First-principles data

Cu2GaScO4 (space group P-3m1), point defect Zn_Ga, site fraction 1/4; PBEsol; lattice constant a: 3.107 Å; lattice constant c: 11.36 Å; mean distance from the doped site to its 6 nearest neighbours: 2.117 Å; change in volume per atom: 0.747 %
tetragonal CsAuCl3 perovskite (space group I4/mmm); PBE; volume: 32.9 Å³ per atom; vs expt.: volume 30.49 Å³/atom (diffraction)
bcc Fe, (001) facet, 4.3 Å thick; LDA (remark: doubtful: it includes the strain energy of another functional's geometry); surface energy: 3.25 J/m²; vs expt.: Fe (Im-3m): mean surface energy 2.1 J/m² (generally measured just below the melting point)
CoAg (space group P-6m2), (11-20) facet, 9.3 Å thick; PBEsol; mean distance to the nearest neighbour: 2.450 Å; distance between the film's outermost nuclei: 8.504 Å; shortest distance between two atoms: 2.217 Å
InGa2AlP4 (space group Amm2); PBE; electron effective mass: 0.25 electron masses
Si2CGe (space group Pmc21); vdW-DF-cx; density of states within about 0.4 eV of the Fermi level: 0.091 states/eV per atom
beta-SiC, (110) facet, 9.2 Å thick hydrogen-passivated film; PBE; electron affinity: 3.06 eV
NbWMo2S8 (space group Pmm2), vanadium on the Mo site (site 1 of 2), site fraction 1/4; GFN1-xTB (tight binding) (remark: doubtful: it relaxed to a cell whose proportions differ from the given one's by over 8%); density of states within about 0.4 eV of the Fermi level: 0.427 states/eV per atom